{"compound": "GeSi3", "space_group": "Fmm2", "system": "-1.5% uniaxial strain along [001]", "method": "GGA-PBE", "remark": "without LO-TO splitting", "highest zone-center phonon frequency [cm-1]": 494, "observed": "Si0.75Ge0.25 (diamond-type random alloy, Fd-3m): highest zone-centre phonon = 502 cm⁻¹ (film, 300 K, Raman scattering)"}
{"compound": "monoclinic Be2NiZnAl2 intermetallic", "space_group": "Pm, #6", "system": "P = 4 GPa", "method": "GGA-PBE", "volume [Å³/atom]": 12.8}
{"compound": "cubic LaPb2TaO6 (lanthanum lead tantalum oxide)", "space_group": "Fm-3m, #225", "method": "SevenNet-0 (machine-learned potential)", "lowest optical phonon at the zone centre (negative if imaginary) [cm⁻¹]": -209.7}
{"compound": "tetragonal MnNiAl4 intermetallic", "space_group": "I4/mmm, #139", "method": "optB88-vdW", "density of states within about 0.2 eV of the Fermi level [states/eV per atom]": 0.357}